Simulation summary

AgAuSn (R-3m) by HSE06 hybrid DFT -> density of states N(E) averaged over approximately EF ± 0.2 eV 0.269 states/eV per atom
ordered Mg0.25Cd0.25Zn0.5S (R3m), uniaxially strained by -3.6% along [11-20], zero transverse strain by DFT-LDA -> total energy per atom referenced to zero strain 9.518 meV atom⁻¹, axial stress under uniaxial loading (tensile positive) -4.173 GPa
TaMo2VSi4 (Pmm2) by r2SCAN+D3(BJ)+SOC (remark: doubtful: it includes the strain energy of another functional's geometry) -> E_form -0.3 eV per atom
Zr2Ir3Cd2 (R-3m), +1.2% uniaxial deformation along [1-100] by r2SCAN meta-GGA -> calculated electronic band gap 0.0 eV
CrMn2Ga (Fm-3m), +2.4% isotropic strain within the (001) plane by r2SCAN meta-GGA (remark: doubtful: the run may have ended in a false, metastable or unconverged electronic or spin state) -> density of states N(E) averaged over approximately EF ± 0.2 eV 0.889 states/eV per atom, ⟨vF⟩ 3.745 10⁵ m/s, spin polarisation of the electronic states near the Fermi level -40.25 %, largest local spin magnetic moment μ_spin 3.929 μ_B, total energy per atom referenced to zero strain 0.027 meV atom⁻¹, average of the two in-plane principal stresses (tension taken as positive) 0.040 GPa
ordered Mg0.75Hg0.25S0.5Se0.5 (Pmm2) by r2SCAN meta-GGA -> E_form -1.2 eV per atom
Ruddlesden–Popper Sr4Ti3O10, -0.5% isotropic strain within the (001) plane by GGA-PBEsol (remark: without LO-TO splitting) -> ω_max(Γ) 724 cm⁻¹
ordered Cd0.2Mg0.6Zn0.2S0.4Te0.6 (Cm), -2.4% isotropic strain within the (001) plane by PBEsol+D3 -> calculated electronic band gap 1.2 eV
Mg2PtCu (Fm-3m) by HSE06 hybrid DFT (remark: doubtful: it includes the strain energy of another functional's geometry) -> E_form -0.6 eV per atom
CuSnBiTe (R3m) by r2SCAN meta-GGA -> E_form 0.0 eV per atom
ordered Ti0.5Hf0.5SSe (P-3m1), under 6 GPa pressure by r2SCAN+D3(BJ) -> volume 20 Å³ per atom
LaTi2MgC (P4/mmm) by HSE06 hybrid DFT (remark: doubtful: the cells may be in different spin or electronic states, so their differences needn't come from the stated change) -> density of states N(E) averaged over approximately EF ± 0.2 eV 0.746 states/eV per atom
Y2PTe (R-3m) by DFT-LDA -> density of states N(E) averaged over approximately EF ± 0.2 eV 0.353 states/eV per atom, ⟨vF⟩ 6.264 10⁵ m/s
wurtz-stannite MgCu2SiSe4, under +6.75% shear between [010] and [100] by B3LYP -> calculated lowest direct bandgap 2.397 eV
Rb2AgF3 (Immm) by r2SCAN meta-GGA -> CBM effective mass 0.55 m_0
NiB (Cmcm), -4.5% uniaxial deformation along [010] by HISS -> volume 8 Å³ per atom; vs expt.: unstrained NiB (Cmcm): volume = 8.02 Å³/atom (diffraction)